DFT results

compound & symmetry & case & measured & functional & remark & result \\
\hline
NiF2 & Pbcn & - & NiF2 (rutile with small orthorhombic distortion below TN, P42/mnm): ordered moment 1.96 μB (single crystal, for Ni, 10 K, high-energy nonresonant magnetic x-ray diffraction) & r2SCAN+U & - & largest local moment 1.75 μB; saturation magnetic polarisation Js 0.00 T; FM stabilisation energy against the most favourable competing order -18.1 meV per magnetic atom \\
ZrV₂S₅ & P-1, no. 2 & - & - & r2SCAN+rVV10 & - & ρ 3.83 g/cm3; E_hull (compound itself excluded from the hull) 47 meV/atom; cohesive energy Ec 5.32 eV per atom; density of states at the Fermi energy 0.22 per eV per atom \\
Mg₅ZnTi₄V₂N₁₂ & C2/m, no. 12 & - & - & r²SCAN & - & volume 9.7 Å3/atom \\
Co21Sn2B6 & Fm-3m & - & saturation moment per atom 0.514 μB (tau (Cr23C6 type), per Co atom, extrapolated to 0 K and infinite field) & r²SCAN & - & net magnetization 0.92 μB/atom \\
Hg5ZnP2O & I212121 & no spin & - & r2SCAN+rVV10 & - & calculated electronic band gap 0.00 eV \\
CuGa₃O₆ & P2₁/m, no. 11 & - & - & r²SCAN & - & calculated minimum direct band gap 1.12 eV \\
Ag₂S₂O₅ & C2, no. 5 & - & - & r2SCAN+rVV10 & - & net magnetization 0.00 μB/atom \\
CoNi₅Si₃ & Amm2, no. 38 & - & - & r²SCAN & - & compression modulus 219 GPa \\
C8HS & P1 & - & - & HSE & - & calculated minimum direct band gap 0.13 eV \\
Ruddlesden-Popper Ba₂ZrO₄ & I4/mmm, no. 139 & - & - & r²SCAN & - & shear modulus G 59 GPa; Young's modulus E 152 GPa \\
K3Mg4Ga4(NO)F24·H2O & P1 & - & - & r²SCAN & - & compression modulus 52 GPa \\
ThCr2Si2-type BaRu₂As₂ & - & - & - & the RPA on formation and cohesion (on r2SCAN's orbitals) & from grey As & RPA-calculated E_form -0.73 eV per atom \\